According to PBE+U, EuClI (Pnma) has a maximum site-projected spin moment of 6.740 Bohr magnetons.
At the DFT (r2SCAN) level, cubic NaTi4Ni3O12 (Im-3, No. 204) shows a maximum site-projected spin moment of 1.460 Bohr magnetons.
According to hybrid DFT (HSE06), cubic SrEu3O4 (Pm-3m, No. 221) (same cell size and shape as BaEu3O4) has a maximum site-projected spin moment of 6.802 Bohr magnetons.
At the DFT (r2SCAN) level, hexagonal Zn4RhFeO7 (P63/mmc, No. 194) shows a maximum site-projected spin moment of 4.100 Bohr magnetons.
At the HSEsol level, trigonal CrNiSe2 (P-3m1, No. 164) shows a maximum site-projected spin moment of 3.222 Bohr magnetons.
At the PBE+U level, tetragonal CsNiF4 (P4/n, No. 85) shows a maximum site-projected spin moment of 1.180 Bohr magnetons.
According to DFT (LDA), grattarolaite (Fe3PO7) (under biaxial strain of -1.2% in the (0001) plane) (remark: not the ground state) has a maximum site-projected spin moment of 4.161 Bohr magnetons. Measurements on unstrained Fe3PO7 (rhombohedral, non-centrosymmetric, R3m) find an ordered moment of 4.3 μB (powder, for Fe).
According to DFT (r2SCAN), monoclinic SrCr2O5 (C2/m, No. 12) has a maximum site-projected spin moment of 2.750 Bohr magnetons.
According to PBE+U, orthorhombic CaVMn2O7 (Pmmn, No. 59) has a maximum site-projected spin moment of 2.900 Bohr magnetons.
According to DFT (r2SCAN), orthorhombic NaV2F7 (Cmmm, No. 65) has a maximum site-projected spin moment of 1.860 Bohr magnetons.
At the DFT (PBEsol) level, manganese(II) titanate-II shows a maximum site-projected spin moment of 4.152 Bohr magnetons. Experiment gives it an ordered moment of 3.9 μB (for Mn, at 2 K, by neutron diffraction).
According to DFT (r2SCAN), rhombohedral LiCo2Al3O8 (R3m, No. 160) has a maximum site-projected spin moment of 2.860 Bohr magnetons.